Calculated properties

TaRh3 (R-3m, No. 166) was studied in DFT-LDA, where its atomic volume equals 13.9 Å³ per atom. In experiments on TaRh3 (Pm-3m), the volume is 14.38 Å³/atom (diffraction).

Co2Ni3Cu2 (Cm, No. 8) was studied in HSE (remark: doubtful), where its atomic volume equals 11.7 Å³ per atom.

Within r²SCAN, Mg2AgPd3Zn2 (Fmmm, No. 69) (remark: doubtful: it relaxed to a cell whose proportions differ from the given one's by over 8%) is found to have an atomic volume of 15.1 Å³ per atom.

Within GGA-PBEsol, La2Ag2O5 (C2/m) is found to have an atomic volume of 14.8 Å³ per atom.

ScFe4P2 (P42/mnm, No. 136) was studied in GGA-PBEsol, where its atomic volume equals 11.6 Å³ per atom.

Within GGA-PBEsol, MgTi5Ni6 (Immm, No. 71) is found to have an atomic volume of 13.3 Å³ per atom.

Within r²SCAN, PdAsS (P213, No. 198) is found to have an atomic volume of 17.9 Å³ per atom. Measurements on it find a volume of 17.56 Å³/atom (diffraction).

Within PET-OMat-S (machine-learned potential), D019 Ti3In (P63/mmc) is found to have an atomic volume of 18.2 Å³ per atom.

Within r²SCAN, SrNi2Sb2 (P4/nmm, No. 129) is found to have an atomic volume of 20.7 Å³ per atom.

Zr4TiAl3 (Fmmm, No. 69) was studied in r²SCAN, where its atomic volume equals 19.7 Å³ per atom.

TiVRh2 (P4/mmm, No. 123) was studied in SG4, where its atomic volume equals 13.8 Å³ per atom.

Within HSE, Cs2Li2TiSe4 (C222, No. 21) is found to have an atomic volume of 31.0 Å³ per atom.

Ti3RhCo8 (P2/m, No. 10) was studied in r²SCAN (remark: doubtful), where its atomic volume equals 11.9 Å³ per atom.

CsLaTe2 (R-3m) was studied in SevenNet-0 (machine-learned potential), where its atomic volume equals 44.1 Å³ per atom.

Within GGA-PBEsol, Cs2UBr6 (Fm-3m, No. 225) is found to have an atomic volume of 37.0 Å³ per atom.

SnZnSe2 (P63mc, No. 186) was studied in SevenNet-l3i5+D3(BJ) (machine-learned potential), where its atomic volume equals 27.5 Å³ per atom.